DFT results

formula  space group  system  functional  remark  result  expt.
Ru₂Pt₇  P-31m, no. 162  -  HISS  -  electronic density of states near the Fermi level (within about 0.2 eV) 0.976 states/eV per atom  -
NaC (sodium carbide)  P-6m2, no. 187  -  r2SCAN meta-GGA  -  electronic density of states near the Fermi level (within about 0.2 eV) 0.680 states/eV per atom; mean Fermi velocity ⟨vF⟩ 5.016 10⁵ m/s; energy difference ΔE with respect to the I41/acd phase 2250 meV atom⁻¹  -
Sr₂IrPt₃In₄  P-4m2, no. 115  under 3 GPa pressure  DFT-LDA  -  electronic density of states near the Fermi level (within about 0.2 eV) 0.488 states/eV per atom  -
Hf₃Ti₂In₃  Immm, no. 71  -  optB88-vdW  -  electronic density of states near the Fermi level (within about 0.2 eV) 0.822 states/eV per atom  -
TaMo₃Ir₂Co₂  Fmm2, no. 42  -  DFT (PBEsol)  -  electronic density of states near the Fermi level (within about 0.2 eV) 0.751 states/eV per atom  -
PbO₂ (lead dioxide)  C2/m, no. 12  -  PBEsol+D3  -  electronic density of states near the Fermi level (within about 0.2 eV) 0.136 states/eV per atom  -
CrFe₅Pd₂  I4/mmm, no. 139  lattice parameters set to CrFe₅Cu₂ values  r2SCAN meta-GGA  doubtful  electronic density of states near the Fermi level (within about 0.2 eV) 0.717 states/eV per atom; spin polarization near the Fermi level -43.15 %; largest atomic spin magnetic moment 3.091 Bohr magnetons; M_orb for the most magnetic atomic species 0.054 Bohr magnetons  -
Fe₂TeSeS₂  Pm, no. 6  under 12 GPa pressure  LAK  -  electronic density of states near the Fermi level (within about 0.2 eV) 0.064 states/eV per atom  -
hcp cobalt  P6₃/mmc, no. 194  -2.4% [1-100] uniaxial strain, lateral dimensions fixed  TM  -  electronic density of states near the Fermi level (within about 0.2 eV) 0.831 states/eV per atom; spin polarization near the Fermi level -65.62 %; largest atomic spin magnetic moment 1.607 Bohr magnetons; energy difference ΔE with respect to the unstrained lattice 8.055 meV atom⁻¹; σ (uniaxial, tension positive) -10.69 GPa  unstrained Co (P63/mmc): ordered moment = 1.71 μB (powder, for Co)
Nb₅Se₄  I4/m, no. 87  -  HSE12s  -  electronic density of states near the Fermi level (within about 0.2 eV) 0.404 states/eV per atom  -
Nb₅Mn₄Cu  P4/mmm, no. 123  -  vdW-DF-cx  -  electronic density of states near the Fermi level (within about 0.2 eV) 0.488 states/eV per atom  -
ordered HgS₀.₅Se₀.₅  I4₁/amd, no. 141  -  DFT (PBEsol)  -  electronic density of states near the Fermi level (within about 0.2 eV) 0.486 states/eV per atom  -
ZrMnZn₃Hg  R3m, no. 160  uniaxial [0001] strain of +2.4%  HSE06 hybrid DFT  -  electronic density of states near the Fermi level (within about 0.2 eV) 0.611 states/eV per atom; spin polarization near the Fermi level -28.99 %; largest atomic spin magnetic moment 4.150 Bohr magnetons  -
SnTe  P63/mmc  -  PBEsol+SOC  -  electronic density of states near the Fermi level (within about 0.2 eV) 0.168 states/eV per atom; mean Fermi velocity ⟨vF⟩ 5.972 10⁵ m/s  -
VF₃Cl  Pm-3m, no. 221  -  DFT (PBEsol)  doubtful: the run may have ended in a false, metastable or unconverged electronic or spin state  electronic density of states near the Fermi level (within about 0.2 eV) 1.583 states/eV per atom; spin polarization near the Fermi level 13.98 %  -
Mn4GaGe3  R3  +3.6% biaxial strain in the (10-10) plane  BEEF-vdW  -  electronic density of states near the Fermi level (within about 0.2 eV) 0.704 states/eV per atom; spin polarization near the Fermi level -7.19 %; largest atomic spin magnetic moment 2.251 Bohr magnetons  -
VCo₇  P-6m2, no. 187  -  r2SCAN meta-GGA  doubtful  electronic density of states near the Fermi level (within about 0.2 eV) 0.791 states/eV per atom; spin polarization near the Fermi level -62.42 %; isotropic shear modulus μ (Hill approximation) 94.35 GPa; Young's modulus E in the Hill approximation 246.6 GPa; elastic stiffness constant C11 342.8 GPa; elastic stiffness constant C12 188.3 GPa  -
Sc₄PtNi₂Ga  R-3m, no. 166  -  WC  -  electronic density of states near the Fermi level (within about 0.2 eV) 0.657 states/eV per atom  -
NbC2  P6/mmm  -  r2SCAN meta-GGA  -  electronic density of states near the Fermi level (within about 0.2 eV) 0.439 states/eV per atom; mean Fermi velocity ⟨vF⟩ 8.377 10⁵ m/s  -
Y₃IrAl₃SnGe  P-6, no. 174  uniaxial [11-20] strain of -0.75%  DFT (PBEsol)  -  electronic density of states near the Fermi level (within about 0.2 eV) 0.258 states/eV per atom; energy difference ΔE with respect to the unstrained lattice 0.471 meV atom⁻¹; σ (uniaxial, tension positive) -1.012 GPa  -
V₄Mn  I4/m, no. 87  -  BEEF-vdW  -  electronic density of states near the Fermi level (within about 0.2 eV) 1.104 states/eV per atom  -
Pt (platinum)  R-3m, no. 166  -  DFT (PBEsol)  -  electronic density of states near the Fermi level (within about 0.2 eV) 1.821 states/eV per atom; mean Fermi velocity ⟨vF⟩ 3.547 10⁵ m/s; total energy with respect to the face-centered cubic phase 40.42 meV atom⁻¹  -
Zr₆GaP₂  P-62m, no. 189  (0001) plane strained biaxially by -1.5%  MVS  -  electronic density of states near the Fermi level (within about 0.2 eV) 0.278 states/eV per atom  -
Mo3Cr5  P4/mmm  -  LAK  -  electronic density of states near the Fermi level (within about 0.2 eV) 0.559 states/eV per atom  -
Pd3TeSe5  R3  on the lattice of Pt3TeSe5  r2SCAN+D3(BJ)  -  electronic density of states near the Fermi level (within about 0.2 eV) 0.372 states/eV per atom  -
Y4Sb3S  Pmm2  -  HSE06 hybrid DFT  -  electronic density of states near the Fermi level (within about 0.2 eV) 0.254 states/eV per atom  -
Sc₆In₂N  Fm-3m, no. 225  (111) plane strained biaxially by +3%  HSE12  -  electronic density of states near the Fermi level (within about 0.2 eV) 0.706 states/eV per atom  -
Ru₆CoNi₃  P4mm, no. 99  (001) plane strained biaxially by -2.4%  SOGGA  -  electronic density of states near the Fermi level (within about 0.2 eV) 1.313 states/eV per atom; spin polarization near the Fermi level -3.78 %  -
Zr₃Ir₂Cu  Cmmm, no. 65  uniaxial [001] strain of -4.5%  r2SCAN meta-GGA  -  electronic density of states near the Fermi level (within about 0.2 eV) 0.671 states/eV per atom; σ (uniaxial, tension positive) -1.384 GPa  -
Pd₃Si₄  C2/m, no. 12  (001) plane strained biaxially by +2%  N12  -  electronic density of states near the Fermi level (within about 0.2 eV) 0.362 states/eV per atom  -
NbPd₂Al  P6₃/mmc, no. 194  lattice parameters set to HfPd₂Al values  MS-B86bl  -  electronic density of states near the Fermi level (within about 0.2 eV) 0.750 states/eV per atom  -
TaMnNi₂  I4/mmm, no. 139  lattice parameters set to TaMnPt₂ values  r2SCAN meta-GGA  -  electronic density of states near the Fermi level (within about 0.2 eV) 0.867 states/eV per atom; mean Fermi velocity ⟨vF⟩ 3.100 10⁵ m/s; spin polarization near the Fermi level -58.12 %; largest atomic spin magnetic moment 3.749 Bohr magnetons  -